At the hybrid DFT (HSE06) level, the Ca-Pd compound CaPd5 [F-43m, #216] (remark: doubtful: it includes the strain energy of another functional's geometry) shows a formation energy of -0.41 eV per atom.

According to MACE-MPA-0 (machine-learned potential), titanium bismuth aluminum oxide (TiBi2AlO6) [R3, #146] has an atomic volume of 12.1 Å3/atom.

At the G0W0+BSE level, strontium calcium sulfide (SrCaS4) [P4/nbm, #125] shows a reflectance at 589 nm of 16.45 % and a refractive index at a wavelength of 589 nm of 2.365.

At the DFT (r2SCAN) level, the Pt-Ag compound Pt5Ag [Cmmm, #65] shows a density of 19.28 g/cm3, a mean NN distance of 2.777 Å, a lattice constant a of 3.981 Å, a lattice parameter b of 11.94 Å, a c-axis length of 3.925 Å and a ⟨dNN⟩ (Ag site, 12-fold coordination) of 2.805 Å.

According to DFT (PBEsol), the Ni-Co-Al compound Ni2CoAl4 [P4/mmm, #123] has a compression modulus of 148 GPa.

According to r²SCAN-L, the Mo-Au compound MoAu2 [Immm, #71] has an atomic volume of 17.0 Å3/atom.

According to WC, the Zr-V-Fe compound Zr2VFe3 [R-3m, #166] (magnetic ordering: UUD) has a density of states within about 0.2 eV of the Fermi energy of 1.156 states/eV per atom and a largest local magnetic moment (spin contribution) of 0.001 μ_B.

According to DFT (LDA), lead tin sulfide (PbSnS2) [Amm2, #38] (remark: doubtful) has a hole conductivity effective mass (directional harmonic mean) of 0.153 m_e.

According to rev-vdW-DF2, columbium ((110) in-plane biaxial strain of -1.6%) has a density of states within about 0.2 eV of the Fermi energy of 1.564 states/eV per atom, a mean Fermi speed of 5.433 10⁵ m/s, a strain-induced change in total energy of 4.695 meV atom⁻¹ and a direction-averaged in-plane stress σip (positive for tension) of -2.417 GPa.

At the DFT (r2SCAN) level, SrRh2Ga2 [Fddd] shows an atomic volume of 20.4 Å3/atom.

At the mBJ level, lead zinc selenide (Pb3ZnSe4) [P-43m, #215] shows a CBM effective mass of 0.36 m_e.

Experiment gives Ni4B3 (Pnma) at ambient pressure a volume of 8.36 Å³/atom (diffraction). At the DFT (PBEsol) level, nickel boride (Ni4B3) [Pnma, #62] (under an applied pressure of 9 GPa) shows an atomic volume of 7.9 Å3/atom.